First-principles data

| compound | symmetry | system | theory | remark | highest Γ-point phonon frequency [1/cm] | measured |
|---|---|---|---|---|---|---|
| rhombohedral Ga2SeTe2 | R-3m | on the lattice of Sb2SeTe2 | r2SCAN+rVV10 | without LO-TO splitting | 178 | - |
| orthorhombic AuCuIn2 | Amm2 | - | PET-MAD-S 1.6 (machine-learned potential) | doubtful: it relaxed to a cell whose proportions differ from the given one's by over 8%; without LO-TO splitting | 148 | - |
| PtPdNi2Si2 | P4mm | - | PBEsol | without LO-TO splitting | 446 | - |
| tetragonal MgAgCsTe2 | I-4m2 | - | PET-OMat-S+D3(BJ) (machine-learned potential) | without LO-TO splitting | 252 | - |
| Mg3HgTe4 | P-43m | - | r2SCAN | without LO-TO splitting | 266 | - |
| tetragonal YSc2Ba | P4/mmm | - | HSE03 | without LO-TO splitting | 176 | - |
| hexagonal CoTiSi | P-62m | - | r2SCAN | without LO-TO splitting | 456 | - |
| rhombohedral MnNa3H6 | R-3 | - | HSE06 | without LO-TO splitting | 1761 | - |
| Ag3In2Ge | P6/mmm | - | LDA | without LO-TO splitting | 216 | - |
| InAl3As4 | P3m1 | - | PET-OMAD-S (machine-learned potential) | without LO-TO splitting | 363 | - |
| tetragonal In2MgSe4 | P-42m | - | BLYP | without LO-TO splitting | 260 | - |
| monoclinic ordered In0.5Al1.5NP | Cm | - | r2SCAN | without LO-TO splitting | 533 | - |
| NbVN2 | Imm2 | - | SevenNet-l3i5 (machine-learned potential) | without LO-TO splitting | 531 | - |
| AlB2-type TiB2 | P6/mmm | +1.2% biaxial strain in the (10-10) plane | PET-MAD-S 1.6 (machine-learned potential) | without LO-TO splitting | 802 | - |
| Ta2Pb | I4/mmm | -3.6% biaxial strain in the (110) plane | MACE-MPA-0 (machine-learned potential) | without LO-TO splitting | 180 | - |
| tetragonal ZnPtTi4 | P4/mmm | - | PET-OMat-S (machine-learned potential) | without LO-TO splitting | 294 | - |
| Cs2Na2OIBr | I4mm | - | r2SCAN | without LO-TO splitting | 298 | - |
| Ag2GaAlS4 | I-4 | - | LDA | without LO-TO splitting | 435 | - |
| rhombohedral MnCu3 | R-3m | - | r2SCAN | not the ground state; without LO-TO splitting | 269 | - |
| rhombohedral TaS2 | R-3m | -1.6% biaxial strain in the (0001) plane | r2SCAN+D3(BJ) | without LO-TO splitting | 389 | unstrained TaS2 (2H, P63/mmc): highest zone-centre phonon 400 cm⁻¹ (Raman spectroscopy) |
| VAsO5 | P4/nmm | - | r2SCAN+D3(BJ) | without LO-TO splitting | 1036 | - |
| cubic Pt3Co | Pm-3m | +3% biaxial strain in the (001) plane | MEAM (force field) | without LO-TO splitting | 271 | - |
| Heusler SnPd2Hf | - | - | PET-OMat-S (machine-learned potential) | without LO-TO splitting | 138 | - |
| tetragonal CdAg2SiSe4 | I-42m | +0.5% uniaxial strain along [001] | B3LYP+SOC | without LO-TO splitting | 392 | - |